First-principles data

formula, space group, case, method, remark, highest Γ-point phonon frequency [cm^-1], measured
monoclinic Ti10CdIn intermetallic, "C2/m, monoclinic", -, DFT-HSE06, without LO-TO splitting, 283, -
Zr2VB4, Immm, -, DFT-r2SCAN, without LO-TO splitting, 877, -
SrNiMn2, R3m, -, DFT-HSE06, not the ground state; without LO-TO splitting, 234, -
tetragonal lanthanum iron aluminum oxide (La2FeAlO6), "I4/m, tetragonal", +3% (001) biaxial strain, HISS, not the ground state; without LO-TO splitting, 767, -
rhombohedral Al3B2NAs4, "R3m, rhombohedral", -, DFT-PBEsol, without LO-TO splitting, 664, -
monoclinic PbBiO2F, "P2_1/m, monoclinic", -, DFT-r2SCAN, without LO-TO splitting, 484, -
trigonal Sn6STe5, "P-3m1, trigonal", -4.5% (10-10) biaxial strain, N12, without LO-TO splitting, 192, -
infinite-layer CaCuO2, -, -, DFT-r2SCAN, without LO-TO splitting, 600, "CaCuO2 (infinite-layer, P4/mmm): highest zone-centre phonon = 573 cm⁻¹ (film, 300 K, infrared reflectivity)"